Simulation summary

| Crystal | Symmetry | System | Functional | Remark | Result | measured |
|---|---|---|---|---|---|---|
| cubic TaAlCu4 | F-43m, No. 216 | - | DFT-PBEsol | - | volume per atom 12.9 Å^3/atom | - |
| trigonal Pt3SSe2Te3 | P3m1, No. 156 | +3% strain applied along the [1-100] axis | MS1 | - | calculated band gap 0.00 eV | - |
| tetragonal V8Pd | I4/mmm, No. 139 | under 3 GPa pressure | DFT-r2SCAN | - | unit cell dimension a 8.845 angstrom; cell length c 3.034 angstrom; mass density 7.190 g cm⁻³; average nearest-neighbor distance 2.535 angstrom | - |
| SnSi3 | Pmmn | - | DFT-HSE06 | - | calculated band gap 0.82 eV | - |
| trigonal CdZn5Se6 | P3m1, No. 156 | - | DFT (LDA) | - | calculated E_g (direct) 0.802 eV | CdZn5Se6 (alloy, F-43m): band gap = 2.43 eV (295 K, free-exciton photoluminescence) |
| tetragonal Sc3CoRuNi | I4/mmm, No. 139 | - | SevenNet-l3i5 (machine-learned potential) | - | bulk modulus 122 GPa | - |
| YMgLa2 | Fm-3m | - | DFT-HSE06 | - | density of states within about 0.2 eV of the Fermi energy 0.999 states/eV per atom; avg. Fermi velocity v_F 3.785 10⁵ m/s; G_H 14.63 GPa; E_VRH 38.32 GPa; second-order elastic constant C11 37.72 GPa; second-order elastic constant C12 31.39 GPa | - |
| orthorhombic Pd2Cd5Au | Cmmm, No. 65 | - | PET-MAD-S 1.6 (machine-learned potential) | - | volume per atom 18.2 Å^3/atom | - |
| orthorhombic Ga2Al3P3As2 | Imm2, No. 44 | - | DFT-PBEsol | - | ΔH_f -0.45 eV atom⁻¹ | - |
| monoclinic yttrium fluoroselenide | C2/m, No. 12 | - | r2SCAN+D3(BJ)-ATM | - | average electronic part of the relative permittivity 5.035; polarization-averaged long-wavelength refractive index 2.244 | - |
| tetragonal Ru2CoAl3 | P4/mmm, No. 123 | - | PBEsol+DMFT | - | long-time d-shell moment in the paramagnet (maximum over sites) 0.134 μB; maximum instantaneous local moment of a d shell 1.380 μB; mass enhancement m*/m 1.246 | - |
| tetragonal CaAlSb | I4/mmm, No. 139 | - | LAK | - | density of states within about 0.2 eV of the Fermi energy 0.422 states/eV per atom | - |
| rhombohedral magnesium germanium nitride | R-3m, No. 166 | +0.5% strain applied along the [11-20] axis | PET-OMAD-S (machine-learned potential) | - | directionally averaged lattice thermal conductivity κ_L at 300 K 19.50 W/m·K; lattice thermal conductivity perpendicular to the c axis at 300 K 21.33 W/m·K; κ_L along the c axis at 300 K 15.83 W/m·K; κ_l,avg (300 K, no isotope scattering) 20.63 W/m·K | - |
| CuAu-ordered copper indium sulfide | P-4m2, No. 115 | - | revPBE0 | - | calculated E_g (direct) 1.863 eV | CuInS2 (I-42d): band gap = 1.5 eV (optical absorption and thermoreflectance) |
| RuPt | P4/mmm | +1.8% shear strain between [100] and [001] | DFT-r2SCAN | without LO-TO splitting | maximum zone-center phonon frequency (no LO-TO splitting) 207 cm⁻¹ | - |
| Sc2CuAgSe4 | Cm | - | DFT-PBEsol | doubtful | static relative permittivity 21.1 | - |